DFT results

tetragonal Pd2Cu3Zn4In intermetallic (P4/mmm) was studied in r2SCAN, where its volume equals 14 Å³ per atom. LaIBr2 (P21/m) was studied in r2SCAN+rVV10, where its volume equals 33 Å³ per atom. rhombohedral HgGa3 intermetallic (R-3m) was studied in PBEsol, where its volume equals 19 Å³ per atom. monoclinic sodium lithium hydride NaLi2H3 (C2/m) was studied in r2SCAN, where its volume equals 10 Å³ per atom. Within r2SCAN, cubic calcium arsenide CaAs (Fm-3m) is found to have a volume of 27 Å³ per atom. In the lab, CaAs (P-62m) shows a volume of 26.39 Å³/atom (diffraction). Within r2SCAN+U, KNi2CoO6 (P-31m) is found to have a volume of 13 Å³ per atom. tetragonal CaW2Al4 intermetallic (I4/mmm) was studied in r2SCAN, where its volume equals 17 Å³ per atom. hexagonal potassium copper selenide KCuSe (P63/mmc) was studied in r2SCAN+rVV10, where its volume equals 24 Å³ per atom. Experimentally, it has a volume of 24.06 Å³/atom (diffraction). rhombohedral Al15AsO24 (R3) was studied in r2SCAN, where its volume equals 9 Å³ per atom. Within r2SCAN+rVV10, tetragonal cesium molybdenum chloride Cs2MoCl6 (I4/mmm) is found to have a volume of 29 Å³ per atom. When Cs2MoCl6 (Fm-3m) is measured, the volume is 29.58 Å³/atom (293 K, diffraction). RuRhCuSn (F-43m) was studied in PBEsol, where its volume equals 14 Å³ per atom. cubic sodium lithium oxide NaLiO (P213) was studied in vdW-DF3-opt2, where its volume equals 11 Å³ per atom. hexagonal lithium beryllium phosphide LiBeP (P-6m2) was studied in HSE06, where its volume equals 15 Å³ per atom. As measured, LiBeP (P4/nmm) has a volume of 13.15 Å³/atom (diffraction). trigonal sodium niobium sulfide NaNb3S6 (P-31m) was studied in r2SCAN, where its volume equals 21 Å³ per atom. Within PBEsol, hexagonal ThNiAl intermetallic (P-62m) is found to have a volume of 19 Å³ per atom. orthorhombic radium silicide RaSi (Cmcm) was studied in r2SCAN, where its volume equals 34 Å³ per atom. YAlSi (Cmcm) was studied in PBEsol, where its volume equals 19 Å³ per atom. When it is measured, the volume is 19.57 Å³/atom (diffraction). triclinic Zn2Si2O3(PO4)2 (P1) was studied in r2SCAN, where its volume equals 13 Å³ per atom. tetragonal hafnium technetium hydride HfTcH (P4/mmm) was studied in r2SCAN, where its volume equals 12 Å³ per atom. Within r2SCAN, cubic potassium osmium indium hydride KOsInH6 (F-43m) is found to have a volume of 10 Å³ per atom. rhombohedral PtInAl intermetallic (R-3m) was studied in r2SCAN, where its volume equals 20 Å³ per atom. CuSi3P4 (I-42m) was studied in r2SCAN, where its volume equals 18 Å³ per atom. orthorhombic cesium barium mercury antimonide Cs2BaHgSb2 (Pmc21) was studied in r2SCAN+rVV10, where its volume equals 41 Å³ per atom. Within PBE, Sc3CuC4 (Immm) is found to have a volume of 12 Å³ per atom. Within vdW-DF-cx, delafossite AuAlO2 (R-3m) is found to have a volume of 11 Å³ per atom. Within r2SCAN, trigonal potassium barium bismuth oxide KBa2Bi3O9 (P-3m1) is found to have a volume of 16 Å³ per atom. Within r2SCAN, cubic Na3YHg4 intermetallic (Im-3m) is found to have a volume of 25 Å³ per atom. trigonal Ru3Os9B14H2 (P3m1) was studied in r2SCAN, where its volume equals 9 Å³ per atom. monoclinic cesium mercury scandium chloride CsHg2ScCl6 (C2/m) was studied in r2SCAN+rVV10, where its volume equals 27 Å³ per atom. tetragonal NaBaHI (P4/nmm) was studied in r2SCAN+rVV10, where its volume equals 36 Å³ per atom. Within r2SCAN+rVV10, LuTe3 (Cmcm) is found to have a volume of 29 Å³ per atom. orthorhombic AlPS4 (Cmcm) was studied in optB86b-vdW, where its volume equals 22 Å³ per atom. In the lab, AlPS4 (P222) shows a volume of 23.99 Å³/atom (diffraction).